Calculated properties

MgPbC4N4S4 [I-4]
functional: TM
volume: 18 Å³/atom

CdZn5S4Se2 [P3m1]
functional: DFT-HSE06
lowest optical phonon at the zone centre (negative if imaginary): 31.18 cm⁻¹

Ge2Y2S5 [P-3m1]
functional: rVV10
mean electron mass: 0.32 m_e

Z-phase TaCrN
functional: HISS+SOC
volume: 11 Å³/atom

L12 MnNi3 [Pm-3m], -1% uniaxial deformation along [110]
functional: DFT-PBEsol
calculated band gap: 0.0 eV
observed: unstrained MnNi3 (ordered fcc, Pm-3m): band gap 0 eV (metallic, no gap)

Be3Zn5S5Se3 [P3m1]
functional: DFT-r2SCAN
static permittivity: 9

2H delafossite silver aluminate
functional: DFT-HSE06
remark: doubtful: it includes the strain energy of another functional's geometry
energy of formation: -2.1 eV/atom

SrSc2O4 [Ama2], +1% biaxial strain in the (010) plane, other dimensions held
functional: DFT-r2SCAN
remark: without LO-TO splitting
top optical phonon: 731 cm-1

AlN [Fm-3m], at 10 GPa
functional: DFT-HSE06
calculated smallest direct gap: 7.854 eV
observed: AlN (F-43m): smallest direct gap 5.93 eV (film, spectroscopic ellipsometry)

3R-copper indium oxide, +2.4% shear, axes [11-20] and [1-100]
functional: TASK
calculated smallest direct gap: 1.579 eV

copper(III) fluoride (CuF3) [R-3c], biaxially strained by -2.4% in the (10-10) plane
functional: DFT-HSE06
remark: doubtful
energy relative to the unstrained cell: -133.3 meV/atom
mean in-plane stress, positive in tension: -2.222 GPa

CsAgAsCl6 [C2], +1% uniaxial deformation along [001]
functional: HSE03
remark: doubtful: the average over energy may be far from the value at the Fermi level itself, and can even change the other way
density of states within about 0.2 eV of the Fermi level: 0.525 states/eV per atom

zinc-blende MgSe [F-43m]
functional: DFT-PBEsol
bulk modulus: 48 GPa
observed: MgSe (Fm-3m): bulk modulus 62.8 GPa (powder, energy-dispersive X-ray diffraction under pressure)

Y3Au2In [P4/mmm], biaxially strained by -1% in the (100) plane
functional: DFT-r2SCAN
lattice constant c: 11.05 Å
density: 8.919 g/cm³
mean distance to the nearest neighbour: 3.107 Å
shortest distance from Au to its first shell of neighbours: 3.063 Å
longest distance from Au to its first shell of neighbours: 3.141 Å
strain normal to the (100) plane: 1.132 %

AgHg2InS4 [I-42m], +3% uniaxial deformation along [001]
functional: r²SCANh
calculated smallest direct gap: 0.878 eV
energy relative to the unstrained cell: 1.759 meV/atom
uniaxial stress, positive in tension: 0.781 GPa

Ca2Ag3 [Immm], on the lattice of Ca2Pd3
functional: BEEF-vdW
calculated band gap: 0.0 eV

BaPt2Au4 [I4/mmm]
functional: SCAN
volume: 19 Å³/atom

ZnCd2C3N6 [C2/m], biaxially strained by +2% in the (010) plane
functional: r²SCAN+D3(BJ)-ATM
static permittivity: 16

LaIrZn [P-6m2], +0.8% uniaxial deformation along [1-100]
functional: DFT-r2SCAN
remark: without LO-TO splitting
top optical phonon: 218 cm-1

Hg4SiGe3Se4 [Cm]
functional: DFT-PBEsol
remark: doubtful: the cell and its end members may not have kept one structure
energy of mixing from HgGeSe and HgSiSe in the Pmn21 structure: 0.128 meV/atom

magnesium silicon nitride (MgSiN2) [P3m1]
functional: DFT-HSE06
calculated band gap: 3.0 eV
observed: MgSiN2 (wurtzite-type superstructure, orthorhombic, Pna21): band gap 5.6 eV (powder, X-ray absorption and emission spectroscopy)

niobium nitride (NbN) [Pm-3m]
functional: optB88-vdW
lowest optical phonon at the zone centre (negative if imaginary): 168.6 cm⁻¹

GeNb3C3Sn [Pmm2], biaxially strained by +0.5% in the (001) plane
functional: r²SCAN+rVV10
volume: 17 Å³/atom

hexagonal LiZnSb [P63mc]
functional: PET-OMat-S (machine-learned potential)
mean lattice thermal conductivity at 300 K: 1.551 W/(m K)
lattice thermal conductivity across the c axis at 300 K: 1.400 W/(m K)
lattice thermal conductivity along the c axis at 300 K: 1.854 W/(m K)
mean lattice thermal conductivity at 300 K with a single isotope of each element: 1.556 W/(m K)

InAl2As2Sb [Pm], lattice parameters set to GaAl2As2Sb values
functional: MACE-MPA-0 (machine-learned potential)
remark: without LO-TO splitting
top optical phonon: 368 cm-1

K2AgIrH6 [P-3m1]
functional: PBEsol0+SOC
bulk modulus: 24 GPa

LaYAg2 [Amm2]
functional: r²SCAN+SOC
volume: 27 Å³/atom

SrZnPdGe2 [I-4m2]
functional: DFT-PBEsol
lowest optical phonon at the zone centre (negative if imaginary): 45.78 cm⁻¹
resistivity from phonons at 300 K (in the basal plane): 22.86 μΩ cm
resistivity from phonons at 300 K (along c): 15.23 μΩ cm
electron-phonon coupling constant λ: 0.434
electrons' mean free path at 300 K: 7.658 nm

SrScIr4 [F-43m]
functional: DFT-PBEsol
density of states within about 0.2 eV of the Fermi level: 0.909 states/eV per atom
shear modulus (Hill average): 61.36 GPa
Young's modulus (Hill average): 167.0 GPa
elastic constant C11: 258.7 GPa
elastic constant C12: 170.6 GPa
elastic constant C44: 76.65 GPa

Cs2LiTlCl6 [Fm-3m], +1.5% equibiaxial strain in (001), other strain components zero
functional: DFT-PBEsol
remark: without LO-TO splitting
top optical phonon: 253 cm-1

K2LaBiS4 [P2/m]
functional: r²SCAN0
calculated band gap: 3.6 eV

TiC [P-6m2], on the lattice of TiN
functional: DFT-r2SCAN
lowest optical phonon at the zone centre (negative if imaginary): 314.6 cm⁻¹